Q: What does MACE-MPA-0 (machine-learned potential) give for the (010) WMo surface [Cmmm] (4.5 Å thick layer)?
A: The surface energy per unit area is 2.8 J/m2.

Q: What does DFT-PBEsol give for the (001) surface of W2Ag [Fmmm] (6.9 Å film)?
A: The surface energy per unit area is 4.0 J/m2.

Task: estimate the DFT-PBE result for the (100) CoNiSi4 surface [C2/m] (6.2 Å thick layer).
Answer: surface energy per unit area 1.2 J/m2

Q: What does DFT-PBE give for the (100) surface of Re3Ir [I4/mmm] (7.7 Å film) (remark: doubtful: it includes the strain energy of another functional's geometry)?
A: The surface energy per unit area is 3.7 J/m2.

Task: estimate the MACE-MPA-0 (machine-learned potential) result for the (10-11) AuCu4 surface [R-3m] (4.6 Å thick layer).
Answer: surface energy per unit area 1.1 J/m2
Experimentally, Cu0.8Au0.2 (alloy) has a mean surface energy of 1.16 J/m² (1123 K).

Task: estimate the DFT-PBEsol result for the (001) tetragonal lead(II) tungstate surface (9.2 Å thick layer) (remark: doubtful: it includes the strain energy of another functional's geometry).
Answer: surface energy per unit area 0.4 J/m2

Q: What does PET-OMat-S (machine-learned potential) give for the (010) Hf3P2 surface [Pnma] (3.6 Å thick layer)?
A: The surface energy per unit area is 1.8 J/m2.

Q: What does DFT-PBE give for the (11-20) InGaSb2 surface [P3m1] (8.9 Å thick layer) (remark: doubtful: it includes the strain energy of another functional's geometry)?
A: The surface energy per unit area is 0.3 J/m2.

Task: estimate the DFT-PBE result for the (001) orthorhombic tritantalum pentanitride surface (15.5 Å thick layer).
Answer: surface energy per unit area 1.6 J/m2

Task: estimate the WC result for the (100) GeSiO4 surface [Cmmm] (15.3 Å thick layer) (remark: doubtful: it includes the strain energy of another functional's geometry).
Answer: surface energy per unit area 1.5 J/m2

Task: estimate the DFT-PBEsol result for the (11-20) CoPd surface [P-6m2] (5.3 Å thick layer).
Answer: surface energy per unit area 2.1 J/m2

Task: estimate the DFT (LDA) result for the (110) NaLiSe surface [F-43m] (13.8 Å thick layer) (remark: doubtful: it includes the strain energy of another functional's geometry).
Answer: surface energy per unit area 0.5 J/m2

Task: estimate the DFT-PBEsol result for the (0001) ReFe3 surface [P63/mmc] (6.0 Å thick layer) (remark: doubtful).
Answer: surface energy per unit area 3.4 J/m2

Task: estimate the DFT-PBE result for the (100) In5AsSb4 surface [I-4m2] (4.7 Å thick layer).
Answer: surface energy per unit area 0.3 J/m2

Task: estimate the DFT-r2SCAN result for the (001) surface of Mo [Im-3m] (11.1 Å film) (remark: doubtful: it includes the strain energy of another functional's geometry).
Answer: surface energy per unit area 3.5 J/m2
As measured, Mo (Im-3m) has a mean surface energy of 3 J/m².

Q: What does DFT-PBEsol give for the (110) half-Heusler HfNiSi surface (10.1 Å thick layer)?
A: The surface energy per unit area is 2.5 J/m2.

Q: What does revPBE give for the (11-20) surface of LaLuO3 [P3m1] (3.8 Å film) (remark: doubtful: it includes the strain energy of another functional's geometry)?
A: The surface energy per unit area is 0.9 J/m2.

Q: What does DFT-PBEsol give for the (100) Y3Ru surface [Pnma] (10.8 Å thick layer)?
A: The surface energy per unit area is 1.2 J/m2.

Q: What does MACE-MPA-0 (machine-learned potential) give for the (010) nickel diantimonide surface [Pnnm] (15.7 Å thick layer)?
A: The surface energy per unit area is 0.6 J/m2.

Q: What does PBEsol+D3 give for the (11-20) surface of InAlN2 [P3m1] (8.3 Å film) (remark: doubtful: it includes the strain energy of another functional's geometry)?
A: The surface energy per unit area is 1.8 J/m2.

Task: estimate the DFT-PBEsol result for the (110) CoCu2Ti surface [P4mm] (6.4 Å thick layer).
Answer: surface energy per unit area 1.8 J/m2

Task: estimate the SevenNet-l3i5 (machine-learned potential) result for the (110) CoNiIn2 surface [P4/mmm] (6.6 Å thick layer).
Answer: surface energy per unit area 0.9 J/m2

Q: What does EAM (force field) give for the (100) surface of AgAl6 [C2/m] (8.7 Å film)?
A: The surface energy per unit area is 1.1 J/m2.

Task: estimate the DFT-PBEsol result for the (110) surface of LiRhAl2 [Fm-3m] (10.6 Å film).
Answer: surface energy per unit area 1.5 J/m2

Task: estimate the LAK result for the (101) thallium gallium ditelluride surface [I4/mcm] (7.9 Å thick layer) (remark: doubtful: it includes the strain energy of another functional's geometry).
Answer: surface energy per unit area 0.3 J/m2

Q: What does PET-MAD-S 1.6 (machine-learned potential) give for the (11-20) surface of TiNbCN [R3m] (6.1 Å film)?
A: The surface energy per unit area is 3.1 J/m2.

Task: estimate the DFT-PBEsol result for the (110) RbInS2 surface [I-42d] (7.8 Å thick layer).
Answer: surface energy per unit area 0.4 J/m2

Q: What does PBEsol+D3(BJ) give for the (110) chalcopyrite LISe surface [I-42d] (8.4 Å thick layer) (remark: doubtful: it includes the strain energy of another functional's geometry)?
A: The surface energy per unit area is 0.7 J/m2.

Task: estimate the DFT-PBE result for the (010) MgCdZn4O6 surface [Cm] (5.0 Å thick layer).
Answer: surface energy per unit area 0.9 J/m2

Task: estimate the DFT-PBE result for the (010) surface of WMoC [Pna21] (12.2 Å film).
Answer: surface energy per unit area 3.1 J/m2

Q: What does revPBE give for the (101) KFe2As2 surface [I4/mmm] (7.1 Å thick layer) (remark: doubtful: it includes the strain energy of another functional's geometry)?
A: The surface energy per unit area is 0.7 J/m2.

Q: What does DFT-PBEsol give for the (10-10) LaPtIn surface [P-62m] (13.2 Å thick layer)?
A: The surface energy per unit area is 1.2 J/m2.